Simulation summary

Task: estimate the r2SCAN meta-GGA result for ordered BaSn0.25Ge0.75O3 [P1] (ε_biax = +2% in the (001) plane, all other strains zero) (remark: doubtful: two programs disagree under PBEsol).
Answer: strain energy 4.734 meV per atom

Q: What does SevenNet-l3i5 (machine-learned potential) give for Rb2MoOCl5 [I4mm] ((110) biaxial strain, ε = +2%)?
A: The volume per atom is 30.0 Å^3/atom.

Q: What does DFT (PBEsol) give for L10 NiPt [P4/mmm] (applied [001]–[100] shear of +1.5%)?
A: The DOS within ~0.2 eV of E_F is 1.585 states/eV per atom, the mean magnitude of the group velocity on the Fermi surface is 3.059 10⁵ m/s, the spin polarisation of the electronic states near the Fermi level is -37.16 %, the largest single-site spin moment (m_max) is 0.632 μB, the strain energy is 1.265 meV per atom and the shear stress τ is 2.054 GPa.
In experiments on unstrained Ni0.5Pt0.5 (alloy, Fm-3m), the ordered moment is 0.28 μB (for Ni, magnetic diffuse neutron scattering).

Task: estimate the r2SCAN meta-GGA result for Cr3Al4 [I4/mmm].
Answer: DOS within ~0.2 eV of E_F 0.348 states/eV per atom, spin polarisation of the electronic states near the Fermi level -20.26 % and largest single-site spin moment (m_max) 2.259 μB

Q: What does HSE06 hybrid DFT give for MnNi6 [C2/m]?
A: The computed energy gap is 0.00 eV.

Q: What does HSE06 hybrid DFT give for Ti3VSiC2 [Cmcm]?
A: The volume per atom is 12.0 Å^3/atom.

Q: What does SevenNet-l3i5+D3(BJ) (machine-learned potential) give for Ge2H7N3O2 [P-1] (remark: without LO-TO splitting)?
A: The highest phonon wavenumber at q = 0 (without LO–TO splitting) is 3176 cm⁻¹.

Q: What does r2SCAN meta-GGA give for B3Al5As3P5 [R3m]?
A: The mass density is 3.150 g/cc, the mean nearest-neighbour (NN) spacing is 2.193 Å, the lattice parameter a is 3.685 Å, the unit-cell parameter c is 73.56 Å and the average P-site bond length (4 nearest neighbors) is 2.255 Å.

Task: estimate the GW (G0W0 from HSE06) result for Ga2BN3 [Imm2] (external pressure of 7.5 GPa).
Answer: computed minimum direct band gap 4.856 eV

Task: estimate the r2SCAN meta-GGA result for VNb2TaSi4 [Pmmm] (external pressure of 12 GPa).
Answer: lattice parameter a 3.413 Å, b 4.427 Å, unit-cell parameter c 7.457 Å, mass density 7.812 g/cc, mean nearest-neighbour (NN) spacing 2.509 Å and average Nb-site bond length (12 nearest neighbors) 2.762 Å

Task: estimate the r²SCAN+D3(BJ) result for 1T-TiSe2 [P-3m1].
Answer: lattice parameter a 3.537 Å, unit-cell parameter c 6.028 Å, mass density 5.232 g/cc, mean nearest-neighbour (NN) spacing 2.546 Å and smallest separation between any titanium atom and another atom 2.546 Å
In the lab, it shows a = 3.537, c = 6 Å (C6 (CdI2 type), 298 K) and a density of 5.26 g/cm³ (hexagonal).

Q: What does PET-OMat-S (machine-learned potential) give for ordered Hg0.5Zn0.5S [P63mc] (remark: without LO-TO splitting)?
A: The highest phonon wavenumber at q = 0 (without LO–TO splitting) is 312 cm⁻¹.

Task: estimate the DFT (PBEsol) result for Mn7In2O6 [C2/m].
Answer: magnetization M 1.60 Bohr magnetons per atom

Q: What does MS2 give for Ba2Ni2Pd2Sb3 [I-4m2] (on the lattice of Ba2Pt2Pd2Sb3)?
A: The DOS within ~0.2 eV of E_F is 0.624 states/eV per atom.

Task: estimate the r²SCAN+D3(BJ) result for C4Cl4S3 [P-1] (remark: without LO-TO splitting).
Answer: highest phonon wavenumber at q = 0 (without LO–TO splitting) 1424 cm⁻¹

Task: estimate the HSE06 hybrid DFT result for Bi4As3Se [Pm].
Answer: lowest ω_opt(Γ) (< 0 if imaginary) 32.82 cm⁻¹

Q: What does r²SCAN+D3(BJ) give for C38H22 [P21/c] (external pressure of 0.5 GPa) (remark: without LO-TO splitting)?
A: The highest phonon wavenumber at q = 0 (without LO–TO splitting) is 3222 cm⁻¹.

Task: estimate the HSE06 hybrid DFT result for In2Te [Fmm2] (applied [100]–[010] shear of +5.4%).
Answer: computed energy gap 0.00 eV

Task: estimate the r2SCAN meta-GGA result for FeAl [Pnma].
Answer: DOS within ~0.2 eV of E_F 0.504 states/eV per atom, spin polarisation of the electronic states near the Fermi level -44.99 % and largest single-site spin moment (m_max) 2.465 μB
As measured, FeAl (Pm-3m) has an ordered moment of 0 μB (for Fe).

Q: What does DFT (PBEsol) give for Mg2MnAs2O8 [P-1]?
A: The magnetization M is 0.38 Bohr magnetons per atom.

Q: What does rVV10 give for C2H6Cl5TaTe [Cmc21] (external pressure of 3 GPa) (remark: without LO-TO splitting)?
A: The highest phonon wavenumber at q = 0 (without LO–TO splitting) is 3121 cm⁻¹.

Task: estimate the r²SCAN+D3(BJ) result for SnPt2S3Se3 [P3m1] ((0001) biaxial strain, ε = -2.4%).
Answer: average electron effective mass 0.50 m_0

Q: What does BEEF-vdW give for MnFePtCo [Imm2] (-3.6% strain along [100], no Poisson relaxation)?
A: The DOS within ~0.4 eV of E_F is 1.237 states/eV per atom and the largest single-site spin moment (m_max) is 2.537 μB.

Task: estimate the PET-OMAD-S (machine-learned potential) result for Cd2SbCl [R3m].
Answer: formation energy -0.26 eV per atom

Q: What does HSE06 hybrid DFT give for Sc2ZrNiCu2Ga3 [Ima2] (remark: doubtful: it includes the strain energy of another functional's geometry)?
A: The formation energy is -0.59 eV per atom.

Task: estimate the r²SCAN+rVV10 result for PdGa2F8 [C2/m] (remark: doubtful).
Answer: average electron effective mass 4.91 m_0

Task: estimate the optB88-vdW result for antifluorite Mg2Ge [Fm-3m].
Answer: volume per atom 22.1 Å^3/atom

Q: What does DFT-LDA give for tetragonal CaTiO3 (remark: doubtful)?
A: The direction-averaged hole mass m_h (harmonic mean) is 1.940 m_0.

Q: What does MACE-MPA-0 (machine-learned potential) give for Hf4Ir3RhPt4Zn4 [P-43m]?
A: The formation energy is -0.79 eV per atom.

Q: What does r2SCAN meta-GGA give for Cu2Fe2TeO6 [C2/m]?
A: The computed energy gap is 0.00 eV.

Q: What does PBEsol+DMFT give for TaCr4Al3 [P4/mmm]?
A: The largest lasting magnetic moment of any d shell in the paramagnetic regime is 2.857 μB and the max. instantaneous d moment is 3.251 μB.

Task: estimate the r²SCAN+D3(BJ) result for fcc Ar (external pressure of 1.5 GPa) (remark: doubtful).
Answer: direction-averaged hole mass m_h (harmonic mean) 1.939 m_0